First-principles data

Calculations on cubic ZnNi<sub>2</sub>Ge [#225] (pressure: 6 GPa) with RPBE yield an average volume per atom of 12 Å³ per atom.

Calculations on half-Heusler yttrium palladium bismuthide with MACE-MPA-0 (machine-learned potential) yield a bulk elastic modulus of 75 GPa.

With revTPSS, we obtain for Si2CSn [Pmm2] an electronic density of states near the Fermi level (within about 0.2 eV) of 0.243 states/eV per atom and a Fermi-surface average of v<sub>F</sub> of 8.560 10⁵ m/s.

With PET-OMAD-S (machine-learned potential), we obtain for Hf2TiNbN4 [Pmn21] an average volume per atom of 11 Å³ per atom.

With LDA, we obtain for trigonal Fe<sub>2</sub>Mn [#164] an E<sub>form</sub> of -0.1 eV/atom.

With GGA-PBEsol, we obtain for tetragonal Pb<sub>4</sub>Sb<sub>2</sub>O [#139] a ρ<sub>calc</sub> of 9.367 g/cm^3, a mean nearest-neighbour (NN) spacing of 2.717 Å, a length of lattice vector a of 4.867 Å, a lattice constant c of 16.29 Å and a mean first-shell distance ⟨R⟩ for the Pb site of 2.528 Å.

Calculations on monoclinic K<sub>2</sub>Ge<sub>2</sub>Se<sub>5</sub> [#15] with PET-OMat-S (machine-learned potential) (remark: doubtful: it relaxed to a cell whose proportions differ from the given one's by over 8%; without LO-TO splitting) yield a highest-frequency Γ mode without LO–TO splitting of 309 cm⁻¹.

Calculations on trigonal ordered Sn<sub>0.25</sub>Ge<sub>0.25</sub>Si<sub>0.5</sub>O<sub>2</sub> [#143] with GGA-PBE yield a hole effective mass (harmonic mean over directions) of 2.607 m₀.

With r2SCAN+SOC, we obtain for cubic BiHgLi<sub>2</sub> [#216] an electronic density of states near the Fermi level (within about 0.2 eV) of 0.654 states/eV per atom and a Fermi-surface average of v<sub>F</sub> of 4.250 10⁵ m/s.

Calculations on Ir2CoAl3 [C2/m] (-2.4% uniaxial strain along [010]) with GGA-PBEsol yield a calculated E<sub>g</sub> of 0.0 eV.

With GFN1-xTB (tight binding), we obtain for monoclinic ordered In<sub>0.25</sub>Ga<sub>0.625</sub>Al<sub>0.125</sub>N [#8] (under biaxial strain of +1.5% in the (100) plane) an average volume per atom of 14 Å³ per atom.

With r²SCAN, we obtain for KMgCO3F [P-6m2] a calculated E<sub>g</sub> of 4.4 eV.

Calculations on rhombohedral ordered Sc<sub>0.5</sub>In<sub>0.5</sub>N [#166] (under uniaxial strain of +1.5% in the [1-100] direction) with r²SCAN yield a calculated E<sub>g</sub> of 2.3 eV.

Calculations on monoclinic ordered AlTa<sub>0.5</sub>Nb<sub>0.5</sub>O<sub>4</sub> [#8] (+2% (010) biaxial strain, out-of-plane dimension fixed) with MACE-MPA-0 (machine-learned potential) yield an E<sub>strain</sub> of 11.21 meV per atom and an average of the two in-plane principal stresses (tension taken as positive) of 6.960 GPa.

Calculations on Nb2ZrO6 [Immm] (-1.5% biaxial strain in the (001) plane) with GGA-PBE (remark: doubtful) yield an E<sub>strain</sub> of 5.671 meV per atom.

With GGA-PBEsol, we obtain for hexagonal GaTi<sub>6</sub>As [#187] (under biaxial strain of +1% in the (0001) plane) an electronic density of states near the Fermi level (within about 0.2 eV) of 0.900 states/eV per atom, an E<sub>strain</sub> of 1.697 meV per atom and an average of the two in-plane principal stresses (tension taken as positive) of 2.462 GPa.

Calculations on ilmenite-type sodium bismuthate ([11-20], [1-100] shear strain component = +1.8%) with HSE06@PBE yield a calculated minimum direct band gap of 2.690 eV.

With rVV10, we obtain for trigonal Ge<sub>2</sub>InGaTe<sub>5</sub> [#156] an average volume per atom of 30 Å³ per atom.

Calculations on Mn6Ni8Au8Si7 [Fm-3m] with GGA-PBE yield an average volume per atom of 14 Å³ per atom.

With GGA-PBE, we obtain for orthorhombic NbTiSi<sub>2</sub> [#65] an electronic density of states near the Fermi level (within about 0.2 eV) of 0.527 states/eV per atom.

With SevenNet-l3i5 (machine-learned potential), we obtain for orthorhombic TaW<sub>2</sub>TiSi<sub>4</sub> [#25] a bulk elastic modulus of 160 GPa.

With HSE06@PBE, we obtain for orthorhombic SnHf<sub>3</sub>O<sub>8</sub> [#38] a calculated E<sub>g</sub> of 4.7 eV.

Calculations on orthorhombic InSc<sub>2</sub>N<sub>3</sub> [#71] ([100], [010] shear strain component = +2.25%) with GGA-PBEsol yield an E<sub>strain</sub> of 2.752 meV per atom and a shear stress τ of 3.352 GPa.

Calculations on tetragonal TiBa<sub>2</sub>Si<sub>2</sub>O<sub>8</sub> [#100] with LDA yield a length of lattice vector a of 8.482 Å, a lattice constant c of 5.129 Å, a ρ<sub>calc</sub> of 4.561 g/cm^3 and a mean nearest-neighbour (NN) spacing of 1.785 Å. As measured, it has a = 8.518, c = 5.211 Å (diffraction) and a density of 4.43 g/cm³ (fresnoite).